compound, symmetry, system, theory, remark, result, observed
In₂AlSb₃, "I4/mmm, tetragonal", -, OFR2, -, "near-Fermi-level density of states (DOS, window half-width ≈ 0.2 eV) 0.600 states/eV per atom", -
Rb₂Ge₂PAs, "P3m1, trigonal", -, DFT-r2SCAN, -, formation enthalpy -0.35 eV atom⁻¹, -
KNaBeGeCl6, R3, -2% biaxial strain in the (0001) plane, DFT-HSE06, -, calculated Eg 5.35 eV, -
W₅Mo₇, "P2/m, monoclinic", "(001) biaxial strain, ε = -2%", DFT-PBEsol, -, volume per atom 15.2 Å³/atom, -
vanadium disulfide, "Pa3̄, cubic", -, DFT (LDA), doubtful, volume per atom 15.5 Å³/atom, -
C₁₆H₂₄Cl₂N₂O₄, "P1̄, triclinic", "(001) biaxial strain, ε = -1%", r2SCAN+D3(BJ)-ATM, -, strain energy 0.140 meV/atom; mean in-plane normal stress in the tension-positive convention -0.273 GPa, -
B2 IrAl, "Pm3̄m, cubic", "ε_[110] = +1%, uniaxial", PET-MAD-S 1.6 (machine-learned potential), -, "strain energy 1.333 meV/atom; σ (uniaxial, tension positive) 3.079 GPa", -
CoPd₅, "P6̄m2, hexagonal", "(0001) biaxial strain, ε = +0.8%", PBEsol+DMFT, -, largest persistent d-electron local moment in the paramagnet 1.865 μB; maximum equal-time d-shell moment 2.040 μB, -
Ba2CoZnO2S2, P3m1, -, HSEsol, -, maximum local spin moment 2.586 μB, -
cubic tin telluride, -, "ε_[111] = +0.5%, uniaxial", M06-2X, -, calculated Eg 2.20 eV, "unstrained SnTe (rock salt, Fm-3m): band gap = 0.18 eV"
SrRh2SiGe, Cm, -, DFT-HSE06, doubtful: it includes the strain energy of another functional's geometry, formation enthalpy -1.00 eV atom⁻¹, -
CdHg3Zn4S8, P3m1, -, DFT-r2SCAN, -, volume per atom 22.6 Å³/atom, -